| compound | symmetry | system | theory | V/N [Å³/atom] | observed |
|---|---|---|---|---|---|
| Cs2CaBr6 | P2/m | - | r²SCAN+rVV10 | 40.1 | - |
| TlZnGaS4 (thallium zinc gallium sulfide) | I-4 | - | r²SCAN+rVV10 | 22.4 | - |
| Co2ScB2C | I4/mmm | - | r²SCAN | 9.9 | - |
| intermetallic ScGa2 | Imma | - | PBE | 18.2 | volume 18.06 Å³/atom (diffraction) |
| AcThN2 (actinium thorium nitride) | R-3m | - | r²SCAN | 19.0 | - |
| U2RuC2 | I4/mmm | no spin | r²SCAN | 14.6 | - |
| GdBrCl2 | P21/m | - | r²SCAN+rVV10 | 25.3 | - |
| MgRh6Ge4 (magnesium rhodium germanide) | P-6m2 | - | r²SCAN | 15.1 | - |
| Pt3BBi | P4mm | - | PBE | 16.6 | - |
| perovskite KMgF3 | Pm-3m | - | r²SCAN | 12.6 | volume 12.67 Å³/atom (diffraction) |
| KAuH2 (potassium gold hydride) | P4/mmm | - | r²SCAN | 17.5 | - |
| Y2O3 | R-3c | - | r²SCAN | 14.6 | Y2O3 (Ia-3): volume 15.07 Å³/atom (298 K, diffraction) |